Computed values

| compound | symmetry | case | functional | remark | magnetic moment [μB/atom] | observed |
|---|---|---|---|---|---|---|
| MnCo<sub>2</sub>Pd<sub>9</sub> | P4/mmm | - | GGA-PBEsol | - | 0.9 | - |
| MnFe11Ag4Pd2Ni2 | I4mm | - | GGA-PBEsol | - | 1.7 | - |
| NpAlGa | P6/mmm | +1.2% biaxial strain in the (0001) plane | GGA-PBEsol | - | 1.2 | - |
| Ho<sub>2</sub>CN<sub>2</sub>O<sub>2</sub> | P-3m1 | - | PBEsol+SOC | - | 1.1 | - |
| Nb2Ti4Co3 | P-3m1 | - | GGA-PBEsol | - | 0.2 | - |
| MnPt<sub>7</sub>Si<sub>2</sub> | I4/mmm | -3% uniaxial strain along [001] | GGA-PBEsol | - | 0.4 | - |
| DyNiSb | P4<sub>2</sub>/mmc | - | GGA-PBEsol | - | 1.6 | - |
| Heusler Co<sub>2</sub>FeSi | - | +3% uniaxial strain along [111], other dimensions held | GGA-PBEsol | - | 1.3 | unstrained Co2FeSi (Heusler L2_1, Fm-3m): saturation moment per atom = 1.5 μB (low temperature magnetometry) |
| WCo<sub>7</sub> | Fm-3m | +2% biaxial strain in the (001) plane | HSE | - | 1.6 | - |
| Ta<sub>2</sub>WVTe<sub>8</sub> | P3m1 | - | GAM | doubtful | 0.1 | - |
| Sr<sub>2</sub>NiTeO<sub>6</sub> | Immm | spins parallel | HSE | - | 0.2 | - |
| TaFe<sub>4</sub>Cd | F-43m | - | PBEsol+SOC | - | 1.1 | - |